Calculated properties

| crystal | symmetry | system | method | remark | result | measured |
|---|---|---|---|---|---|---|
| Sr2BiTaO6 | R-3, #148 | - | PBEsol | - | average high-frequency dielectric constant 5.508; orientationally averaged refractive index in the long-wavelength limit 2.347; birefringence n_∥ − n_⊥ relative to the optic axis -0.041 | - |
| FrAtBrCl | R3m, #160 | - | r²SCAN | - | average high-frequency dielectric constant 3.426; orientationally averaged refractive index in the long-wavelength limit 1.851; birefringence n_∥ − n_⊥ relative to the optic axis 0.439 | - |
| Na2InSbI5Br | P1, #1 | - | PBEsol | doubtful | average high-frequency dielectric constant 6.552; orientationally averaged refractive index in the long-wavelength limit 2.560 | - |
| KMgPCl6 | P312 | +3.6% biaxial strain in the (10-10) plane | r2SCAN+D4 | - | average high-frequency dielectric constant 2.970; orientationally averaged refractive index in the long-wavelength limit 1.724 | - |
| cubic perovskite magnesium titanate | - | - | r2SCAN+D3(BJ) | - | average high-frequency dielectric constant 5.539; orientationally averaged refractive index in the long-wavelength limit 2.353; birefringence n_∥ − n_⊥ relative to the optic axis 0.000 | MgTiO3 (geikielite (hexagonal), R-3): refractive index 2.19 (mean index) |
| KLi2Sb | R-3m, #166 | - | PBEsol | doubtful | average high-frequency dielectric constant 6.986; orientationally averaged refractive index in the long-wavelength limit 2.643 | - |
| Ca2AlNbO6 | Fm-3m, #225 | - | AM05 | - | average high-frequency dielectric constant 4.651; orientationally averaged refractive index in the long-wavelength limit 2.157; birefringence n_∥ − n_⊥ relative to the optic axis 0.000 | - |
| ordered In0.2Al0.8Sb | Imm2, #44 | ε_biax = +3% in the (001) plane | PBEsol | doubtful | average high-frequency dielectric constant 13.44; orientationally averaged refractive index in the long-wavelength limit 3.666 | - |
| Cu2ZnSiS2Se2 | Fmm2, #42 | - | PBEsol | doubtful | average high-frequency dielectric constant 8.873; average κ_L at room temperature 6.544 W m⁻¹ K⁻¹; lattice thermal conductivity (κ_xx + κ_yy + κ_zz)/3 at room temperature with one isotope per element 6.648 W m⁻¹ K⁻¹; orientationally averaged refractive index in the long-wavelength limit 2.979 | - |
| Mg2Zn4SeS4Te | P3, #143 | - | r²SCAN | - | average high-frequency dielectric constant 5.306; orientationally averaged refractive index in the long-wavelength limit 2.303; birefringence n_∥ − n_⊥ relative to the optic axis -0.021 | - |
| Cs2PtF4Cl2 | I4/mmm | - | LDA | - | average high-frequency dielectric constant 2.857; orientationally averaged refractive index in the long-wavelength limit 1.690; birefringence n_∥ − n_⊥ relative to the optic axis 0.171 | - |
| KInSe2 | I-4m2, #119 | - | AK13 | - | average high-frequency dielectric constant 4.422; orientationally averaged refractive index in the long-wavelength limit 2.103 | - |
| CsRbGa2S4 | C2, #5 | - | r²SCAN | - | average high-frequency dielectric constant 3.520; orientationally averaged refractive index in the long-wavelength limit 1.876 | - |
| CsAgZnTe2 | I-4m2 | - | BLYP | doubtful | average high-frequency dielectric constant 7.444; orientationally averaged refractive index in the long-wavelength limit 2.728 | - |
| NaCd2InS4 | I-42m, #121 | - | r²SCAN | - | average high-frequency dielectric constant 4.820; orientationally averaged refractive index in the long-wavelength limit 2.196 | - |
| RbKAuAs | P2_1/m, #11 | ε_biax = -2.25% in the (010) plane | r²SCAN | doubtful | average high-frequency dielectric constant 6.159; orientationally averaged refractive index in the long-wavelength limit 2.482 | - |
| NaCaP | F-43m | - | HLE16 | - | average high-frequency dielectric constant 4.843; orientationally averaged refractive index in the long-wavelength limit 2.201; birefringence n_∥ − n_⊥ relative to the optic axis 0.000 | - |
| LiNbO3-type ZnSnO3 | R3c | +2.25% uniaxial strain along [0001], other dimensions held | PBEsol | doubtful | average high-frequency dielectric constant 5.072; orientationally averaged refractive index in the long-wavelength limit 2.252 | - |
| Na4Be4As3P | Imm2, #44 | - | r²SCAN | - | average high-frequency dielectric constant 6.933; orientationally averaged refractive index in the long-wavelength limit 2.633 | - |
| chalcopyrite lithium thioindate | - | - | EV93 | - | average high-frequency dielectric constant 4.445; orientationally averaged refractive index in the long-wavelength limit 2.108; birefringence n_∥ − n_⊥ relative to the optic axis 0.061 | LiInS2 (Pna21): refractive index 2.2413 (at 532 nm, least principal value, 293 K) |
| Ba2SrW2O9 | R-3m | - | PBEsol | - | average high-frequency dielectric constant 4.937; orientationally averaged refractive index in the long-wavelength limit 2.222; birefringence n_∥ − n_⊥ relative to the optic axis -0.139 | - |
| K2NaIBr2 | Immm, #71 | - | PBEsol | - | average high-frequency dielectric constant 2.881; orientationally averaged refractive index in the long-wavelength limit 1.697 | - |
| Rb2HOCl | P21/m | - | PBEsol | - | average high-frequency dielectric constant 2.490; orientationally averaged refractive index in the long-wavelength limit 1.578 | - |
| Li2CdPbBr6 | R3 | - | LDA | - | average high-frequency dielectric constant 4.520; orientationally averaged refractive index in the long-wavelength limit 2.126; birefringence n_∥ − n_⊥ relative to the optic axis -0.011 | - |
| LiIBr2 | C2/m, #12 | - | PBEsol | doubtful | average high-frequency dielectric constant 5.144; orientationally averaged refractive index in the long-wavelength limit 2.268 | - |
| cesium tetrafluoroaluminate | P4/mmm, #123 | - | PBEsol | - | average high-frequency dielectric constant 2.286; orientationally averaged refractive index in the long-wavelength limit 1.512; birefringence n_∥ − n_⊥ relative to the optic axis -0.028 | - |
| Cd2Zn2S3Se | Cmm2, #35 | ε_[010] = +3.6%, uniaxial | r2SCAN+D3(BJ) | - | average high-frequency dielectric constant 5.771; orientationally averaged refractive index in the long-wavelength limit 2.402 | - |
| TlIn4I4Br | Immm, #71 | - | PBEsol | doubtful | average high-frequency dielectric constant 8.245; orientationally averaged refractive index in the long-wavelength limit 2.871 | - |
| Na2Ga2OSe3 | C2, #5 | - | HLE16 | - | average high-frequency dielectric constant 4.030; orientationally averaged refractive index in the long-wavelength limit 2.007 | - |
| Ba2AuP | Fm-3m | +1.5% biaxial strain in the (111) plane, other dimensions held | PBEsol | doubtful | average high-frequency dielectric constant 19.60; orientationally averaged refractive index in the long-wavelength limit 4.427 | - |
| Zn4SiGeO8 | F-43m | - | r2SCAN+D3(BJ) | - | average high-frequency dielectric constant 3.872; orientationally averaged refractive index in the long-wavelength limit 1.968; birefringence n_∥ − n_⊥ relative to the optic axis 0.000 | - |
| Na4BaSb2 | R-3m, #166 | - | PBEsol | doubtful | average high-frequency dielectric constant 9.939; orientationally averaged refractive index in the long-wavelength limit 3.153 | - |